DFT results

[PET-OMAD-S+D3(BJ) (machine-learned potential)] InN [F-43m], biaxially strained by -1.2% in the (001) plane: atomic volume = 15 A^3/atom [observed: unstrained InN (P63mc): volume = 15.39 Å³/atom (diffraction)]
[AM05] Mg3Pt2Ag [P4/mmm]: formation energy per atom = -0.6 eV per atom
[DFT (LDA)] ordered Ti0.5Zr0.5Zn [Fm-3m]: atomic volume = 16 A^3/atom
[DFT-HSE06] In4Rh3Ir [Im-3m]: atomic volume = 16 A^3/atom
[DFT-PBEsol] PdBaO3 [P6_322], in the CaPdO3 lattice (remark: without LO-TO splitting): highest-frequency Γ mode without LO–TO splitting = 714 cm⁻¹
[DFT-r2SCAN] CuBa2LiP2 [P-6m2]: atomic volume = 24 A^3/atom
[rVV10] PtTiS3Te [P3m1]: min. optical phonon freq. at Γ (imag. as negative) = 33.09 cm⁻¹
[MACE-MPA-0 (machine-learned potential)] AlKSeTe [I2_12_12_1], ε_[010] = +1.2%, uniaxial: E(ε) − E(0) = 0.513 meV/atom, axial stress under uniaxial loading (tensile positive) = 0.415 GPa